First-principles data

Q: What does PET-OMAD-S (machine-learned potential) give for NbP3TaW [Cm] (remark: without LO-TO splitting)?
A: The highest-frequency Γ mode without LO–TO splitting is 409 cm^-1.

Task: estimate the GFN1-xTB (tight binding) result for B5InP6 [P-62m] (remark: without LO-TO splitting).
Answer: highest-frequency Γ mode without LO–TO splitting 964 cm^-1

Task: estimate the PET-OMat-S (machine-learned potential) result for Ga4Na [I4/mmm] (remark: without LO-TO splitting).
Answer: highest-frequency Γ mode without LO–TO splitting 224 cm^-1

Q: What does Stillinger-Weber (force field) give for Cd2STe [P3m1] (+3% biaxial strain in the (0001) plane) (remark: without LO-TO splitting)?
A: The highest-frequency Γ mode without LO–TO splitting is 332 cm^-1.

Q: What does PET-OMat-S (machine-learned potential) give for half-Heusler yttrium platinum bismuthide (-4.5% equibiaxial strain in (111)) (remark: without LO-TO splitting)?
A: The highest-frequency Γ mode without LO–TO splitting is 173 cm^-1.

Task: estimate the rVV10 result for Ge2Sc2Te5 [P-3m1] (-1% equibiaxial strain in (0001)) (remark: without LO-TO splitting).
Answer: highest-frequency Γ mode without LO–TO splitting 233 cm^-1

Q: What does DFT-PBEsol give for HfLa2O6Pb [R-3] (remark: doubtful; without LO-TO splitting)?
A: The highest-frequency Γ mode without LO–TO splitting is 656 cm^-1.

Task: estimate the WC result for VH (vanadium monohydride) [Fm-3m] (lattice fixed to that of CoH) (remark: without LO-TO splitting).
Answer: highest-frequency Γ mode without LO–TO splitting 1383 cm^-1

Task: estimate the DFT-PBEsol result for AsGa3O12P2 [C2] (+1.6% equibiaxial strain in (100)) (remark: without LO-TO splitting).
Answer: highest-frequency Γ mode without LO–TO splitting 1155 cm^-1

When MoSi2 (I4/mmm) is measured, the highest zone-centre phonon is 440 cm⁻¹ (Raman scattering).
Task: estimate the DFT (LDA) result for alpha-MoSi2 [I4/mmm] (remark: without LO-TO splitting).
Answer: highest-frequency Γ mode without LO–TO splitting 443 cm^-1

Q: What does vdW-DF-C09 give for TiN (titanium mononitride) (remark: without LO-TO splitting)?
A: The highest-frequency Γ mode without LO–TO splitting is 542 cm^-1.

Task: estimate the PET-OMat-S (machine-learned potential) result for LiCaGa [P-6m2] (remark: without LO-TO splitting).
Answer: highest-frequency Γ mode without LO–TO splitting 323 cm^-1